[PET-OMat-S (machine-learned potential)] trigonal GaAl5P3As3 (space group P3m1, no. 156): G_H = 42.97 GPa, Hill-averaged Young's modulus = 107.6 GPa, C11 = 137.1 GPa, C12 = 43.97 GPa, C13 = 35.57 GPa, C33 = 147.8 GPa
[GGA-PBEsol] orthorhombic InGaAl2Sb4 (indium gallium aluminum antimonide) (space group Pmm2, no. 25), at 1 GPa (remark: without LO-TO splitting): highest Γ-point phonon frequency = 322 1/cm
[SCAN] fcc Ir (space group Fm-3m): near-Fermi-level density of states (DOS, window half-width ≈ 0.2 eV) = 0.769 states/eV per atom, Fermi-surface average of v_F = 8.995 10⁵ m/s, G_H = 270.8 GPa, Hill-averaged Young's modulus = 664.6 GPa, C11 = 714.8 GPa, C12 = 252.2 GPa [measured: shear modulus 209.7 GPa, Young's modulus 520 GPa (polycrystal, annealed), C11 600 GPa (fcc, 298 K, adiabatic), C12 242 GPa (fcc, 298 K)]
[GGA-PBEsol] Mg3Sb2 (space group P-3m1), -2.25% biaxial strain in the (0001) plane: volume = 24.9 Å³ per atom [measured: unstrained Mg3Sb2 (P-3m1): volume 26.18 Å³/atom (diffraction)]
[GGA-PBE] Ga8P7As (space group Cm) (remark: doubtful: it includes the strain energy of another functional's geometry): enthalpy of formation = -0.28 eV per atom
[GGA-PBEsol] tetragonal HfNi2Si2 (hafnium nickel silicide) (space group I4/mmm, no. 139), -2% uniaxial strain along [001]: average lateral strain = 0.828 %
[revTPSS] trigonal ordered Sc0.5In0.5N (space group P3m1, no. 156) (remark: doubtful): direction-averaged hole mass m_h (harmonic mean) = 0.547 mₑ
[EAM (force field)] tetragonal CoNi6Al intermetallic (space group P4/mmm, no. 123): volume = 11.5 Å³ per atom
[SCAN] WAsBr, 2D sheet, +0.5% biaxial strain in its plane (remark: doubtful): electron affinity (EA) = 5.06 eV
[rev-vdW-DF2] PbCdI4 (space group P2/m): volume = 39.2 Å³ per atom
[PBE+U] orthorhombic GdPtHg intermetallic (space group Pnma, no. 62): unit-cell parameter a = 7.399 Å, cell parameter along the b axis = 4.106 Å, lattice constant c = 8.935 Å
[PW91] tetragonal BaCaHf2O6 (barium calcium hafnium oxide) (space group I-42m, no. 121), at 4.5 GPa: volume = 13.6 Å³ per atom
[LDA] monoclinic ordered Hf0.25Ti0.75O2 (space group P2, no. 3), -1% uniaxial strain along [001]: calculated E_g (direct) = 2.720 eV
[MACE-MPA-0 (machine-learned potential)] tetragonal Sr3NbTi2O9 (strontium niobium titanium oxide) (space group P4/mmm, no. 123): bulk modulus B_0 = 172 GPa
[r²SCAN] tetragonal In3P2As (space group I-4m2, no. 119): Θ_D (elastic) = 283.9 K
[GGA-PBEsol] tetragonal RbLaTiO4 (rubidium lanthanum titanium oxide) (space group I4mm, no. 107), on the lattice of KLaTiO4: mean nearest-neighbour distance = 2.103 Å, average nearest-neighbor distance at the 9-coordinate Rb site = 2.736 Å